According to r²SCAN, AgInSeS (Pc) (2 + 2 superlattice) has an enthalpy of formation of -0.46 eV per atom. According to LDA, In$_{2}$AlGaN$_{3}$As (#156) (1/1 superlattice) has a computed electronic band gap of 0.00 eV. At the MACE-MPA-0 (machine-learned potential) level, HoOH (#216) shows a bulk modulus of 139 GPa. According to LDA, zinc-blende GaN (F-43m) has a calculated Vickers hardness (empirical relation) of 16.85 GPa, a polycrystalline P-wave velocity of 7.465 km s⁻¹, a shear sound speed (polycrystalline) of 4.230 km s⁻¹ and a Θ$_{D}$ (elastic) of 626.8 K. In experiments on it, the Knoop hardness is 1830 kgf/mm² (zincblende). In experiments on GaN (P63mc), the longitudinal speed of sound is 7.799 km/s (single crystal, average of measured single-crystal elastic constants), the transverse speed of sound is 4.44 km/s (from the single-crystal elastic constants) and the Debye temperature is 600 K (298 K). According to PET-MAD-S 1.6+D3(BJ) (machine-learned potential), Cs$_{2}$HfF$_{4}$Br$_{2}$ (#12) (remark: doubtful: it relaxed to a cell whose proportions differ from the given one's by over 8%) has an atomic volume of 26.2 A^3/atom. At the SevenNet-0 (machine-learned potential) level, Nb3Co (Pm-3n) shows an enthalpy of formation of -0.02 eV per atom. At the HSE level, NbIr$_{3}$ (#194) (remark: doubtful: it includes the strain energy of another functional's geometry) shows an enthalpy of formation of -0.78 eV per atom. At the r²SCANh level, ZnSiO3 (R3c) shows a median of the energy distribution of optical transitions of 13.83 eV. According to r²SCAN, CuAgIn$_{2}$Te$_{4}$ (#6) (2/2 superlattice) has an atomic volume of 32.4 A^3/atom. At the GGA-PBEsol level, NaCuMnTeSe (#156) (1/1 superlattice) shows an atomic volume of 22.3 A^3/atom. At the PET-OMAD-S (machine-learned potential) level, Ag$_{2}$AuSn (#156) shows an atomic volume of 18.8 A^3/atom. According to GGA-PBEsol, SrY2Se2S2 (P2/m) (1 + 1 superlattice) (remark: doubtful) has a harmonic average of the effective mass of holes over crystal directions of 0.504 m₀.